* Cu1 Mg1 Y2 (P4/mmm): LAK DOS within ~0.2 eV of E_F 0.719 states/eV per atom, average v_F 4.139 10⁵ m/s
* Mo1 Nb1 (Cmm2): HSE06 calculated VBM–CBM gap 0.00 eV
* Sc6 Se1 Si2 Te3 (C2): WC (remark: doubtful: it includes the strain energy of another functional's geometry) mixing enthalpy with respect to Immm Sc3SiSe2 and Immm Sc3SiTe2 11.75 meV/atom
* Bi1 Ca1 I1 Mg1 (R-3m): LDA atomic volume 32.4 Å³/atom
* C2 Hf1 Si1 (Pmc2_1), -3.6% biaxial strain in the (001) plane: HSE06 a 3.219 Å, b lattice parameter 5.940 Å, c lattice constant 5.140 Å, ρ 7.792 g/cm3, average nearest-neighbor distance ⟨d_NN⟩ 1.924 Å, shortest C–X distance (X in the first shell) 1.845 Å
* Hf4 S1 Se1 (Amm2): AM05 DOS within ~0.4 eV of E_F 0.458 states/eV per atom
* As1 Ba2 O7 Sb1 (Imma): r2SCAN hole effective mass (harmonic mean over directions) 1.439 m_e, Γ-point frequency of the computational cell's topmost phonon branch 759.2 1/cm
* Al1 As3 B1 Ga1 (Imm2): r2SCAN a 3.766 Å, b lattice parameter 3.782 Å, c lattice constant 16.52 Å, ρ 4.688 g/cm3, average nearest-neighbor distance ⟨d_NN⟩ 2.301 Å
* ZrVSn (I4/mmm): RPA@r²SCAN ΔH_f -0.40 eV per atom
* Cl4 Cu1 Sr1 (I4/mcm): HSE06 (remark: not the ground state) atomic volume 25.3 Å³/atom
* C2 Si1 Ti1 (R3m), +1% biaxial strain in the (0001) plane: r2SCAN atomic volume 11.9 Å³/atom
* B1 Hf1 Rh2 Ru1 (P4/mmm): MACE-MPA-0 (machine-learned potential) bulk modulus 242 GPa
* Cu2 In1 Y2 (Immm): HISS atomic volume 21.4 Å³/atom
* pyrite-type MgO2: TPSS (remark: doubtful: it includes the strain energy of another functional's geometry) ΔH_f -1.76 eV per atom [lab value: formation enthalpy = -148.9 kcal/mol (298 K)]
* CaPtLi2 (P4/mmm), on the lattice of CaPtAu2: PBEsol (remark: without LO-TO splitting) highest-frequency Γ mode without LO–TO splitting 424 1/cm
* Mg1 O5 Zn4 (I-4): r²SCAN+D3(BJ)-ATM ε_s 8.1
* Ge1 Si1 Ti2 Y2 (Imma): MACE-MPA-0 (machine-learned potential) ΔH_f -0.70 eV per atom
* L12 Pt3Ag (Pm-3m), +2.4% biaxial strain in the (001) plane: r2SCAN calculated VBM–CBM gap 0.00 eV
* Au1 Pt2 (Immm): HSE12s calculated VBM–CBM gap 0.00 eV
* Zr4RhGa (I422): r²SCAN+SOC DOS within ~0.2 eV of E_F 0.792 states/eV per atom
* ilmenite-type ZnTiO3 (R-3), +2.4% biaxial strain in the (0001) plane, other dimensions held: r²SCAN+D3(BJ)-ATM ε_s 30.3 [lab value: unstrained ZnTiO3 (ilmenite, R-3): static permittivity = 21 (ceramic, microwave, about 10 GHz)]
* Ag3 Cs1 Se2 (P-3m1): LDA (VWN) electron effective mass m* 0.42 m_e
* B1 N1 (P-6m2): r²SCAN+rVV10 (remark: without LO-TO splitting) highest-frequency Γ mode without LO–TO splitting 1367 1/cm [lab value: B1 N1 (hexagonal, P63/mmc): highest zone-centre phonon = 1370 cm⁻¹ (Lorentz oscillator parameters from literature infrared data)]
* Co1 Mn1 Ni4 (Pmm2): r2SCAN longest Mn–neighbour distance in the first coordination sphere 2.571 Å